First-principles data

| compound | space group | system | lab value | functional | remark | result |
|---|---|---|---|---|---|---|
| phenacite-type germanium nitride | - | biaxially strained by +1.2% in the (0001) plane | - | DFT-PBEsol | - | average in-plane stress (tensile positive) 4.807 GPa |
| FeB (iron monoboride) | No. 62 | biaxially strained by +2% in the (010) plane | FeB (Pnma): a = 5.51, b = 2.95, c = 4.06 Å (powder, room-temperature XRD, on the paper's own axes); unstrained FeB (Pnma): density 6.75 g/cm³ | DFT-PBEsol | - | a 5.426 Å; unit cell dimension b 2.878 Å; c-axis length 4.037 Å; mass density 7.023 g/cm³; mean nearest-neighbour distance 1.950 Å; minimum first-shell coordination distance d_min of Fe 2.120 Å |
| rock-salt TiN | Fm-3m | +1.5% biaxial strain in the (001) plane | - | DFT-PBEsol | without LO-TO splitting | top zone-centre optical mode 552 cm-1 |
| MoPtSi | I4mm | - | - | DFT-PBEsol | - | atomic volume 14.1 Å³/atom |